* ordered MgS$_{0.5}$Se$_{0.5}$ (P3m1), at 1 GPa: PBE static relative permittivity 7
* calcium copper oxide CaCu$_{2}$O$_{2}$ (I4$_{1}$/amd): PBE static relative permittivity 46
* calcium zinc oxide CaZnO$_{2}$ (P3m1): LDA static relative permittivity 9
* magnesium cadmium zinc oxide MgCdZn$_{2}$O$_{4}$ (Cm): PBEsol (remark: doubtful) static relative permittivity 10
* o-HfO$_{2}$ (Pca2$_{1}$), +2% uniaxial strain along [100], other dimensions held: PBEsol static relative permittivity 23; vs measured: HfO2 (orthorhombic ferroelectric, Pca21): static permittivity 30 (approximate value, polycrystalline film)
* Y$_{2}$HfGeO$_{7}$ (Cm), +1.6% uniaxial strain along [010], other dimensions held: PBEsol static relative permittivity 10
* ordered Mg$_{0.25}$Zn$_{0.75}$O (Pmm2), +0.75% biaxial strain in the (001) plane: PBE (remark: doubtful) static relative permittivity 9
* ordered Cd$_{0.5}$Zn$_{0.5}$S (P$\bar{4}$m2), -0.5% biaxial strain in the (110) plane: PBE static relative permittivity 10
* ordered Mg$_{0.5}$Zn$_{0.5}$O (R$\bar{3}$m), -2.4% biaxial strain in the (0001) plane, other dimensions held: PBE static relative permittivity 15
* magnesium zinc oxide Mg$_{2}$ZnO$_{3}$ (P$\bar{3}$m1), +1.6% uniaxial strain along [0001], other dimensions held: r2SCAN static relative permittivity 15
* ferruccite (NaBF$_{4}$): r2SCAN static relative permittivity 4
* magnesium oxide MgO (P6$_{3}$/mmc): PBEsol static relative permittivity 5; vs measured: MgO (Fm-3m): static permittivity 9.64 (295 K, from oscillator fit to reflectance, infrared reflectance)
* Pb2ZrTiO6 (P4mm), -1% uniaxial strain along [001]: PBE static relative permittivity 92; vs measured: PbZr0.5Ti0.5O3 (tetragonal perovskite, mainly c-axis oriented, slight rhombohedral content, P4mm): static permittivity 250 (film, along c, 300 K, LCR meter)
* hafnium selenide HfSe$_{2}$ (P2$_{1}$/c), -1% biaxial strain in the (100) plane: PBE (remark: doubtful) static relative permittivity 24; vs measured: unstrained HfSe2 (P-3m1): static permittivity 38.2 (in the basal plane, infrared reflectivity)
* cubic RbZnF$_{3}$: PBEsol static relative permittivity 8
* 3C-SiC (F$\bar{4}$3m), -1.5% uniaxial strain along [110]: PBE static relative permittivity 10; vs measured: unstrained SiC (3C, F-43m): static permittivity 9.7 (298 K)